{"formula": "tetragonal Li4OBr2", "sg": "I4/mmm, tetragonal", "case": "lithium-site zinc (10-fold site), 1 in 36", "xc": "HSE06 hybrid DFT", "computed largest spacing between adjacent energy levels near the Fermi level [eV]": 3.879, "computed HOMO-LUMO gap [eV]": 0.944, "net spin magnetic moment per cell [μ_B]": 1, "maximum local spin moment [μ_B]": 0.190}
{"formula": "orthorhombic Al3Ga3As2Sb4", "sg": "Pmm2, orthorhombic", "case": "arsenic-site carbon, 1 in 8", "xc": "HSE06 hybrid DFT", "computed largest spacing between adjacent energy levels near the Fermi level [eV]": 0.609, "computed HOMO-LUMO gap [eV]": 0.000}
{"formula": "KFeTi2O6", "sg": "C2/c", "xc": "r2SCAN meta-GGA", "remark": "not the ground state", "computed largest spacing between adjacent energy levels near the Fermi level [eV]": 2.157, "computed HOMO-LUMO gap [eV]": 2.157}
{"formula": "tetragonal Ga2ZnS4", "sg": "P-42m, tetragonal", "case": "sulfur-site arsenic, 1 in 16", "xc": "DFT-LDA", "remark": "doubtful", "computed largest spacing between adjacent energy levels near the Fermi level [eV]": 0.826}
{"formula": "chalcopyrite CuBSe2", "sg": "I-42d", "xc": "HSE06 hybrid DFT", "computed largest spacing between adjacent energy levels near the Fermi level [eV]": 2.418, "computed HOMO-LUMO gap [eV]": 2.418}
{"formula": "beta-Ga2Se3", "case": "gallium-site nickel (site 2 of 2), 1 in 12", "xc": "r2SCAN meta-GGA", "computed largest spacing between adjacent energy levels near the Fermi level [eV]": 1.022, "computed HOMO-LUMO gap [eV]": 0.215, "experiment": "undoped Ga2Se3 (Cc): band gap = 2.28 eV (optical absorption edge)"}
{"formula": "CdZn4SeTe4", "sg": "Cm", "case": "Sb substituting for Cd, 1 in 5", "xc": "DFT (PBEsol)", "computed largest spacing between adjacent energy levels near the Fermi level [eV]": 0.967, "computed HOMO-LUMO gap [eV]": 0.143}
{"formula": "ZrSnSe4", "case": "neutral Se vacancy (site 1 of 3) in a sheet, 36-atom cell", "xc": "HSE06 hybrid DFT", "remark": "doubtful: the run may have ended in a false, metastable or unconverged electronic or spin state", "computed largest spacing between adjacent energy levels near the Fermi level [eV]": 0.912, "computed HOMO-LUMO gap [eV]": 0.000}
{"formula": "wolframite-type NbScO4", "xc": "M06-2X", "computed largest spacing between adjacent energy levels near the Fermi level [eV]": 8.585, "computed HOMO-LUMO gap [eV]": 8.585, "experiment": "band gap = 4.8 eV (monoclinic wolframite-type, powder, UV-vis diffuse reflectance)"}
{"formula": "kesterite-type SnZnCu2Se4", "xc": "HSE06 hybrid DFT", "remark": "doubtful", "computed largest spacing between adjacent energy levels near the Fermi level [eV]": 0.824, "experiment": "band gap = 0.95 eV (tetragonal (kesterite or stannite), 300 K, spectroscopic ellipsometry)"}
{"formula": "HfSSe", "sg": "P-1", "case": "Cl substituting for S, 1 in 12", "xc": "HSE06+D3(BJ)", "computed largest spacing between adjacent energy levels near the Fermi level [eV]": 1.526, "computed HOMO-LUMO gap [eV]": 0.000}
{"formula": "sigma-Ni2P2O7", "xc": "BEEF-vdW", "remark": "not the ground state", "computed largest spacing between adjacent energy levels near the Fermi level [eV]": 1.221, "computed HOMO-LUMO gap [eV]": 1.221}
{"formula": "CsRb2Au3As2", "sg": "R-3m", "xc": "HSE06 hybrid DFT", "computed largest spacing between adjacent energy levels near the Fermi level [eV]": 1.769, "computed HOMO-LUMO gap [eV]": 1.769}
{"formula": "In3Ga3Al2As8", "sg": "R3m", "xc": "r2SCAN+D3(BJ)-ATM", "computed largest spacing between adjacent energy levels near the Fermi level [eV]": 0.456, "computed HOMO-LUMO gap [eV]": 0.456}
{"formula": "monoclinic Zn3Cd2Mg3Se8", "sg": "Pm, monoclinic", "case": "selenium-site antimony (site 7 of 8), 1 in 16", "xc": "DD-PBE0", "remark": "doubtful", "computed largest spacing between adjacent energy levels near the Fermi level [eV]": 0.525, "net spin magnetic moment per cell [μ_B]": 1, "maximum local spin moment [μ_B]": 0.351}
{"formula": "monoclinic Ga7InP6As2", "sg": "Cm, monoclinic", "case": "gallium-site aluminum (site 4 of 7), 7.14% Al", "xc": "r2SCAN+rVV10", "remark": "doubtful: the cell isn't fully relaxed", "computed largest spacing between adjacent energy levels near the Fermi level [eV]": 1.572, "computed HOMO-LUMO gap [eV]": 1.572}
{"formula": "Mg3CdZn2Te6", "sg": "P1", "case": "S substituting for Te (site 5 of 6), 1 in 24", "xc": "HSE06 hybrid DFT", "computed largest spacing between adjacent energy levels near the Fermi level [eV]": 2.401, "computed HOMO-LUMO gap [eV]": 2.401}
{"formula": "rhombohedral GeBi2Te4", "sg": "R-3m, rhombohedral", "case": "bismuth-site indium, 1 in 8", "xc": "DD-RSH-CAM", "computed largest spacing between adjacent energy levels near the Fermi level [eV]": 0.718, "computed HOMO-LUMO gap [eV]": 0.718, "experiment": "undoped GeBi2Te4 (R-3m): band gap = 0.2 eV"}
{"formula": "Mg4TiSiO8", "sg": "C2/m", "case": "neutral Mg vacancy (6-fold site), 28-atom cell", "xc": "r2SCAN meta-GGA", "computed largest spacing between adjacent energy levels near the Fermi level [eV]": 2.052, "computed HOMO-LUMO gap [eV]": 0.051}
{"formula": "orthorhombic Mg2BaS3", "sg": "Immm, orthorhombic", "case": "neutral magnesium monovacancy, 30-atom cell", "xc": "vdW-DF2", "remark": "doubtful: the moment doesn't fit the electron count, so bands are partly filled on this k-mesh", "computed largest spacing between adjacent energy levels near the Fermi level [eV]": 2.152, "computed HOMO-LUMO gap [eV]": 0.000}
{"formula": "monoclinic C2BiO3", "sg": "C2/m, monoclinic", "case": "neutral carbon monovacancy, 36-atom cell", "xc": "HSE06+D3(BJ)", "computed largest spacing between adjacent energy levels near the Fermi level [eV]": 3.092, "computed HOMO-LUMO gap [eV]": 3.092}
{"formula": "tetragonal MgCaGe", "sg": "P4/nmm, tetragonal", "xc": "r2SCAN meta-GGA", "computed largest spacing between adjacent energy levels near the Fermi level [eV]": 0.359, "computed HOMO-LUMO gap [eV]": 0.359}
{"formula": "monoclinic ZnCdMg6O8", "sg": "C2/m, monoclinic", "case": "neutral oxygen monovacancy (site 3 of 4), 32-atom cell", "xc": "DFT (PBEsol)", "computed largest spacing between adjacent energy levels near the Fermi level [eV]": 1.883, "computed HOMO-LUMO gap [eV]": 1.883}
{"formula": "cubic VAlO4", "sg": "F-43m, cubic", "case": "vanadium-site ruthenium, 1 in 4", "xc": "DD-RSH-CAM", "remark": "doubtful", "computed largest spacing between adjacent energy levels near the Fermi level [eV]": 5.522}